First-principles data

Q: What does BEEF-vdW give for Cu₂MnTe₄Zr [Fmm2]?
A: The net moment is 0.00 μB per atom.

Q: What does DFT-PBEsol give for TaFe2Al [Fm-3m] (on the lattice of VFe2Al)?
A: The net moment is 0.00 μB per atom.

Task: estimate the DFT (LDA) result for CrHfAs2 [P-3m1] (-2% biaxial strain in the (0001) plane).
Answer: net moment 0.00 μB per atom

Task: estimate the AM05+SOC result for MnNi₅ [P6̄m2].
Answer: net moment 0.67 μB per atom

Task: estimate the v2-sregTM result for In₂Mn [P4/mmm].
Answer: net moment 1.01 μB per atom

Q: What does DFT-PBEsol give for FeNSc₃ [Pm3̄m] (remark: doubtful)?
A: The net moment is 0.14 μB per atom.

Q: What does DFT-r2SCAN give for CoCrCu₂O₄ [C2/m] ((001) in-plane biaxial strain of +1.2%) (remark: doubtful: the run may have ended in a false, metastable or unconverged electronic or spin state)?
A: The net moment is 0.25 μB per atom.

Task: estimate the PBEsol+U+SOC result for DyPtSb [F-43m].
Answer: net moment 1.64 μB per atom

Task: estimate the DFT-HSE06 result for AlCoNiRh [Pmmm] (remark: doubtful: it relaxed to a cell whose proportions differ from the given one's by over 8%).
Answer: net moment 0.72 μB per atom

Task: estimate the DFT-r2SCAN result for Cs₂I₆MnSr [Fm3̄m].
Answer: net moment 0.50 μB per atom

Task: estimate the rev-vdW-DF2+U result for ErFe2Si2 [I4/mmm] (+2% biaxial strain in the (001) plane).
Answer: net moment 0.51 μB per atom

Q: What does DFT-r2SCAN give for Cu₂GePr₂Sn [P6̄m2]?
A: The net moment is 0.77 μB per atom.

Task: estimate the DFT-PBEsol result for CoFeNi₂ [P4/mmm].
Answer: net moment 1.39 μB per atom

As measured, FePt (P4/mmm) has a saturation moment per atom of 1.7 μB (magnetization).
Task: estimate the DFT (LDA) result for FePt (iron platinum) [Pmma].
Answer: net moment 0.00 μB per atom

Task: estimate the HSE12s result for Br₆Li₂Mo [R3̄].
Answer: net moment 0.22 μB per atom

Q: What does r2SCAN+rVV10 give for CrAsS4 [C2/m]?
A: The net moment is 0.44 μB per atom.